Crystal	Symmetry	Case	Method	Remark	Result	lab value
monoclinic InLiI$_{4}$	P2$_{1}$/c	(001) surface	r2SCAN+rVV10	-	surface energy 0.13 J/m2	-
monoclinic AlBO$_{3}$	C2/c	-	r²SCAN	-	bulk modulus 265 GPa	AlBO3 (R-3c): bulk modulus 207.2 GPa (synchrotron powder XRD in a diamond anvil cell at room temperature)
monoclinic Al$_{3}$Ga$_{2}$O$_{8}$	C2/m	-	r²SCAN	-	formation energy -2.62 eV/atom	-
BaRhCuGe2	I-4m2	-	r2SCAN+rVV10	-	density 7.09 g/cm³; energy above competing phases 101 meV/atom; cohesive energy 4.57 eV/atom; states at Fermi level 0.62 per eV per atom	-
PrH3	Pnnm	-	PBEsol	-	density 5.92 g/cm³; energy above competing phases 6 meV/atom	PrH3 (Fm-3m): density 5.813 g/cm³ (X-ray)
orthorhombic CdSrK$_{2}$Sb$_{2}$	Pmc2$_{1}$	(010) surface	r2SCAN+rVV10	-	surface energy 0.34 J/m2	-
triclinic CoSr$_{5}$P$_{4}$	P1	-	r²SCAN	-	density 3.53 g/cm³; energy above competing phases 56 meV/atom; cohesive energy 3.82 eV/atom; states at Fermi level 0.12 per eV per atom	-
orthorhombic SrCsI$_{3}$	Cmcm	-	HSE06	-	calculated band gap 4.84 eV	-
hexagonal MnHfGe	P$\bar{6}$2m	-	r²SCAN	-	formation energy -0.63 eV/atom	-
trigonal Zn$_{3}$W$_{4}$	P321	-	r²SCAN	-	formation energy 0.03 eV/atom	-
MnRuO3	R-3	-	r2SCAN+U	-	density 6.23 g/cm³; energy above competing phases 55 meV/atom; states at Fermi level 0.44 per eV per atom	-
hexagonal MgS	P6$_{3}$/m	-	r²SCAN	-	density 1.91 g/cm³; cohesive energy 3.77 eV/atom	MgS (Fm-3m): cohesive energy 4.04 eV per atom (with the zero-point energy taken out); MgS (cubic, Fm-3m): density 2.68 g/cm³ (theoretical density)
orthorhombic AlCoNa$_{2}$O$_{4}$	Imma	-	r²SCAN	-	shear modulus 127 GPa; Young's modulus 304 GPa	-
tetragonal Ni$_{2}$Ba$_{2}$O$_{5}$	I4$_{1}$/amd	-	r²SCAN	-	density 5.70 g/cm³; energy above competing phases 112 meV/atom; cohesive energy 4.96 eV/atom	-
trigonal SnYb$_{2}$Pb$_{3}$Te$_{6}$	P3m1	-	r2SCAN+rVV10	-	bulk modulus 45 GPa	-
rhombohedral CuNi$_{3}$Co$_{3}$	R$\bar{3}$m	-	r²SCAN	-	density 9.22 g/cm³; energy above competing phases 39 meV/atom; cohesive energy 4.56 eV/atom; states at Fermi level 0.85 per eV per atom	-
tetragonal Co$_{3}$MnSm$_{2}$Si$_{4}$	P$\bar{4}$m2	-	r²SCAN	4f levels left out	calculated band gap 0.00 eV	-
TiMn2GaC2	P63/mmc	-	PBEsol	-	largest atomic moment 1.54 μB; magnetisation 0.00 T; size of the spin polarisation at Fermi level 0.00 %; lead of parallel spins over the best other order -4 meV per magnetic atom	-
AgHf2Se4	P2/c	-	r2SCAN+rVV10	-	formation energy -1.29 eV/atom	-
monoclinic B$_{4}$C	Cm	(010) surface	r²SCAN	-	ionization energy 5.53 eV	-
orthorhombic AlGe$_{2}$N$_{3}$	Pmn2$_{1}$	-	r2SCAN+rVV10	-	net magnetic moment 0.00 μB/atom	-
tetragonal Cr$_{5}$Ge	I4/mmm	-	r²SCAN	-	density 7.02 g/cm³; energy above competing phases 25 meV/atom; cohesive energy 3.53 eV/atom; states at Fermi level 0.43 per eV per atom	-
monoclinic YSe$_{2}$F	P2$_{1}$/c	-	r2SCAN+rVV10	-	volume 19.9 Å³/atom	-
orthorhombic GaNi$_{3}$P$_{3}$	Pmn2$_{1}$	-	r2SCAN+rVV10	-	net magnetic moment 0.00 μB/atom	-